Computed values

formula & space group & case & theory & remark & result & measured \\
\hline
Pb$_6$SSe$_2$Te$_3$ & C2/m & - & GGA-PBEsol & - & lattice constant a 7.641 Å; lattice constant b 13.23 Å; lattice constant c 7.632 Å; density 8.293 g/cm³; mean distance to the nearest neighbour 3.052 Å; β of the conventional cell 109.5 ° & - \\
GeSi$_2$N$_4$ & Pm & - & GGA-PBE & doubtful: it includes the strain energy of another functional's geometry & formation energy -0.65 eV per atom & - \\
Cu$_2$O & Pn$\bar{3}$m & -3% uniaxial strain parallel to [111] & GGA-PBEsol & without LO-TO splitting & highest zone-center phonon frequency 665 cm⁻¹ & unstrained Cu2O (cuprite, Pn-3m): highest zone-centre phonon 605 cm⁻¹ (single crystal, infrared reflectance with Kramers-Kronig transformation) \\
Ge$_2$BiSbTe$_5$ & R3m & -1% (0001) biaxial strain & rev-vdW-DF2 & - & lattice constant a 4.218 Å; lattice constant c 54.09 Å; density 6.661 g/cm³; mean distance to the nearest neighbour 2.962 Å; shortest distance from Ge to its first shell of neighbours 2.825 Å; longest distance from Ge to its first shell of neighbours 2.835 Å & - \\
TiFe$_3$O$_6$ & R3 & - & GGA-PBE & - & volume 10.4 Å³ per atom & - \\
Ba$_2$SrZr$_3$O$_9$ & P$\bar{3}$m1 & - & r²SCAN & doubtful: it includes the strain energy of another functional's geometry & formation energy -3.61 eV per atom & - \\
Cd2HfSnO6 & P4/m & - & GGA-PBE & - & mean electron effective mass 0.22 electron masses & - \\
Si$_3$N$_4$ & I$\bar{4}$3d & same cell size and shape as Ge$_3$N$_4$ & SevenNet-0+D3(BJ) (machine-learned potential) & - & lowest optical phonon at the zone centre (negative if imaginary) 258.0 cm⁻¹ & - \\
Co$_3$NiSi$_8$ & Pm$\bar{3}$m & -1% uniaxial strain parallel to [110] & GGA-PBEsol & - & volume 12.5 Å³ per atom & - \\
TiSnSi2O8 & P3 & at 1.5 GPa & GGA-PBEsol & - & volume 18.2 Å³ per atom & - \\
RuCo$_2$NiSi$_8$ & P2/m & -1.2% (100) biaxial strain & GGA-PBEsol & - & density of states within about 0.4 eV of the Fermi level 0.358 states/eV per atom & - \\
SiO$_2$ & P3$_1$21 & +3.6% (0001) biaxial strain & GGA-PBEsol & without LO-TO splitting & highest zone-center phonon frequency 1145 cm⁻¹ & unstrained SiO2 (P3221): highest zone-centre phonon 1157 cm⁻¹ (1.5 K, infrared reflectivity fit) \\
SrCaHg$_4$Bi$_4$ & P2/m & - & GGA-PBE & - & computed band gap 0.00 eV & - \\
PbSi5N8 & F-43m & - & GGA-PBEsol & - & mean electron effective mass 0.22 electron masses & - \\
Sn2GeC & P-4m2 & - & PET-MAD-S 1.6 (machine-learned potential) & - & formation energy 0.59 eV per atom & - \\
GaAlSb$_2$ & Cm & applied [100]–[010] shear of +1.12% & rSCAN & - & computed band gap 0.00 eV & - \\
rock-salt AgCl & - & - & GGA-PBE & - & volume 22.1 Å³ per atom & volume 21.33 Å³/atom (diffraction) \\
TiMoCN & R3m & - & GGA-PBE & - & density of states within about 0.2 eV of the Fermi level 0.401 states/eV per atom; mean Fermi velocity 5.137 10⁵ m/s & - \\
PbMgO2 & P4/nmm & - & AM05 & - & volume 15.0 Å³ per atom & - \\
Hf$_2$Zr$_2$N$_3$ & R3m & -0.75% (10$\bar{1}$0) biaxial strain & GGA-PBE & - & density of states within about 0.2 eV of the Fermi level 0.583 states/eV per atom; energy relative to the unstrained cell 0.482 meV/atom; mean in-plane stress, positive in tension -2.489 GPa & - \\
Co$_5$Ge$_2$Si$_3$ & P4/mmm & - & GGA-PBE & - & density of states within about 0.2 eV of the Fermi level 0.586 states/eV per atom; spin polarisation near the Fermi level -26.72 %; largest spin moment on one atom 0.599 μB & - \\
CoAgSn$_8$ & C222 & - & MACE-MPA-0 (machine-learned potential) & - & formation energy -0.02 eV per atom & - \\
WMo$_2$Al & Ama2 & +2.4% uniaxial deformation along [001], cell otherwise fixed & r²SCAN & - & density of states within about 0.2 eV of the Fermi level 0.439 states/eV per atom; energy relative to the unstrained cell 10.41 meV/atom; uniaxial stress, positive in tension 9.130 GPa & - \\
Na$_2$O & Pn$\bar{3}$m & same cell size and shape as Ag$_2$O & GGA-PBE & - & computed band gap 0.82 eV & - \\
MoZrV2Si4 & Pmm2 & on the lattice of HfZrV2Si4 & TPSS & - & density of states within about 0.2 eV of the Fermi level 0.720 states/eV per atom & - \\
GeSiO4 & Cmmm & +3.38% shear strain between [001] and [100] & MACE-MPA-0+D3(BJ) (machine-learned potential) & - & lowest optical phonon at the zone centre (negative if imaginary) 185.6 cm⁻¹ & - \\
SnSi$_5$Ge$_6$ & P$\bar{4}$m2 & - & GFN1-xTB (tight binding) & - & volume 23.8 Å³ per atom & - \\
TiTaNbCo9 & P4mm & +2.4% biaxial strain in the (001) plane, other dimensions held & GGA-PBE & - & computed band gap 0.00 eV & - \\
hcp Al & P63/mmc & -1.6% biaxial strain in the (0001) plane & SevenNet-l3i5 (machine-learned potential) & - & lowest optical phonon at the zone centre (negative if imaginary) 125.5 cm⁻¹ & - \\
PdSeS & P2$_1$/c & -0.5% uniaxial strain parallel to [001] & r²SCAN+rVV10 & - & energy relative to the unstrained cell 0.039 meV/atom; uniaxial stress, positive in tension -0.124 GPa & - \\
Ge & P6$_3$/mmc & - & GGA-PBEsol & - & volume 18.5 Å³ per atom & Ge (Fd-3m): volume 22.63 Å³/atom (diffraction) \\
CsLuS$_2$O$_8$ & C2/m & +1.5% (100) biaxial strain & GGA-PBE & - & lattice constant a 9.320 Å; lattice constant b 5.498 Å; lattice constant c 8.940 Å; density 3.625 g/cm³; mean distance to the nearest neighbour 1.695 Å; shortest distance from Cs to its first shell of neighbours 3.357 Å & - \\